Calculated properties

Within r2SCAN, Ir2Sb5O12 (C2/m) (remark: doubtful: it includes the strain energy of another functional's geometry) is found to have a formation energy from the elements of -1.13 eV atom⁻¹. Within PBEsol, cadmium indium bismuth telluride (CdInBiTe) (R3m) is found to have a C44 of 12.81 GPa, a ν (Hill average) of 0.328, a longitudinal acoustic velocity (polycrystalline average) of 2.972 km/s, a S-wave velocity of the polycrystalline material of 1.504 km/s and a Debye temperature (elastic) of 151.8 K. Within PBE0@PBE, indium fluoride (InF3) (R-3c) ((0001) in-plane biaxial strain of -1.5%) is found to have a computed electronic band gap of 7.13 eV. Experimentally, unstrained InF3 (R-3c) has a band gap of 8.2 eV. Sc6As3Sb2Bi (C2/m) was studied in PBEsol, where its formation energy from the elements equals -1.14 eV atom⁻¹. Ga3B3As4Sb2 (P3m1) was studied in r2SCAN, where its formation energy from the elements equals -0.02 eV atom⁻¹. Pb2Cd6Se7S (Cm) (on the lattice of Pb2Sn6Se7S) was studied in PBEsol (remark: doubtful), where its direction-averaged hole mass m_h (harmonic mean) equals 0.353 m0. Within MACE-MPA-0 (machine-learned potential), YFe2GeP (I4mm) (under uniaxial strain of -2.4% in the [110] direction) is found to have an energy difference ΔE with respect to the unstrained lattice of 4.682 meV atom⁻¹ and a uniaxial stress (tension positive) of -4.273 GPa. Within PBEsol, WCo6Al5 intermetallic (Cmmm) (collinear AFM, moments changing sign from one (001) plane to the next) is found to have a cell volume per atom of 11.7 Å3/atom. Within rVV10, TiP-type HfAs is found to have a cell volume per atom of 20.6 Å3/atom. Within r2SCAN, Ti2CrAg (P4/mmm) is found to have a compression modulus of 136 GPa. PbTiAs2O8 (C2/m) was studied in SevenNet-l3i5 (machine-learned potential), where its cell volume per atom equals 14.8 Å3/atom. Sr2Ge3O8 (C2/m) was studied in HSE06, where its computed electronic band gap equals 4.70 eV. α-WC was studied in BLYP, where its cell volume per atom equals 10.9 Å3/atom. Experiment gives WC (P-6m2) a volume of 10.32 Å³/atom (diffraction). Within MS0, ordered V3Te0.5Se0.5 (P-3) (remark: doubtful: it includes the strain energy of another functional's geometry) is found to have a relative energy vs. Pm-3 ordering of -13.66 meV atom⁻¹. Na2PbF2I4 (I4/mmm) was studied in SevenNet-l3i5 (machine-learned potential) (remark: without LO-TO splitting), where its top zone-centre optical mode equals 361 cm-1. YLuGe2O7 (C2) was studied in mBJ, where its computed electronic band gap equals 5.95 eV. MnNi2Al5 intermetallic (I4/mmm) was studied in SCAN, where its cell volume per atom equals 13.0 Å3/atom. Within HSE06, sodium magnesium tin sulfide (Na2MgSnS4) (I-42m) is found to have a conduction-band effective mass of 0.29 m0. Within MACE-MPA-0 (machine-learned potential), chromium rhodium germanide (CrRh2Ge) (I4/mmm) is found to have a cell volume per atom of 13.8 Å3/atom. K2PdF3I (Amm2) was studied in SevenNet-l3i5 (machine-learned potential), where its formation energy from the elements equals -1.91 eV atom⁻¹. YAuPb intermetallic (P6_3/mmc) was studied in rev-vdW-DF2 (remark: doubtful: it relaxed to a cell whose proportions differ from the given one's by over 8%), where its electronic density of states near the Fermi level (within about 0.2 eV) equals 0.740 states/eV per atom. Within r2SCAN-L, cubic KTaO3 ((110) in-plane biaxial strain of -0.5%) is found to have a cell volume per atom of 12.7 Å3/atom. When unstrained KTaO3 (Pm-3m) is measured, the volume is 12.69 Å³/atom (298 K, diffraction). WNiGa intermetallic (Cmmm) (using the WNiAl cell parameters) was studied in r2SCAN, where its mean NN distance equals 2.525 Å and its ⟨d_NN⟩ (Ga site, 13-fold coordination) equals 2.737 Å. barium zinc nitride (Ba2ZnN2) (I4/mmm) was studied in PET-OMAD-S (machine-learned potential), where its cell volume per atom equals 21.9 Å3/atom. Experiment gives Ba2ZnN2 (I4/mmm) a volume of 22.51 Å³/atom (diffraction).